Q: What does Tersoff (force field) give for Ge3Si [P3m1] (+3.6% shear strain between [1-100] and [0001]) (remark: without LO-TO splitting)?
A: The highest phonon wavenumber at q = 0 (without LO–TO splitting) is 435 cm-1.

Q: What does PET-OMat-S (machine-learned potential) give for Sr2IrPdO6 [#87] (remark: without LO-TO splitting)?
A: The highest phonon wavenumber at q = 0 (without LO–TO splitting) is 636 cm-1.

Experiment gives unstrained InP (zincblende, F-43m) a highest zone-centre phonon of 308.2 cm⁻¹ (4.2 K, quoted from earlier work).
Task: estimate the PET-OMAD-S+D3(BJ) (machine-learned potential) result for zinc-blende indium monophosphide [#216] (-1% biaxial strain parallel to (001)) (remark: without LO-TO splitting).
Answer: highest phonon wavenumber at q = 0 (without LO–TO splitting) 313 cm-1

When CdTe (F-43m) is measured, the highest zone-centre phonon is 141 cm⁻¹ (Raman scattering).
Q: What does r2SCAN give for zinc-blende CdTe [F-43m] (remark: without LO-TO splitting)?
A: The highest phonon wavenumber at q = 0 (without LO–TO splitting) is 136 cm-1.

Task: estimate the PBEsol result for lead(II) zirconate (PbZrO3) [#99] (+2% biaxial strain parallel to (001)) (remark: without LO-TO splitting).
Answer: highest phonon wavenumber at q = 0 (without LO–TO splitting) 543 cm-1

Q: What does rigid-ion Morse (force field) give for Ba2TiSnO6 [#225] (+1.2% biaxial strain parallel to (001)) (remark: without LO-TO splitting)?
A: The highest phonon wavenumber at q = 0 (without LO–TO splitting) is 784 cm-1.

Task: estimate the PBE result for Li2ClF [P4/mmm] (+1.5% uniaxial strain along [100]) (remark: without LO-TO splitting).
Answer: highest phonon wavenumber at q = 0 (without LO–TO splitting) 487 cm-1

Q: What does PBE give for nickel monoaluminide (NiAl) [#166] (remark: without LO-TO splitting)?
A: The highest phonon wavenumber at q = 0 (without LO–TO splitting) is 341 cm-1.

In experiments on unstrained SiO2 (P3221), the highest zone-centre phonon is 1157 cm⁻¹ (1.5 K, infrared reflectivity fit).
Q: What does PBEsol give for low quartz (silicon(IV) oxide) (+1.2% biaxial strain parallel to (0001)) (remark: without LO-TO splitting)?
A: The highest phonon wavenumber at q = 0 (without LO–TO splitting) is 1144 cm-1.

Q: What does PET-OMat-S (machine-learned potential) give for BaPI [#9] (+1.6% biaxial strain parallel to (010)) (remark: without LO-TO splitting)?
A: The highest phonon wavenumber at q = 0 (without LO–TO splitting) is 172 cm-1.

Q: What does vdW-DF-cx give for YPb3 [#221] (lattice parameters set to CaPb3 values) (remark: without LO-TO splitting)?
A: The highest phonon wavenumber at q = 0 (without LO–TO splitting) is 113 cm-1.

Task: estimate the PET-OMAD-S (machine-learned potential) result for hcp elemental lead (remark: without LO-TO splitting).
Answer: highest phonon wavenumber at q = 0 (without LO–TO splitting) 61 cm-1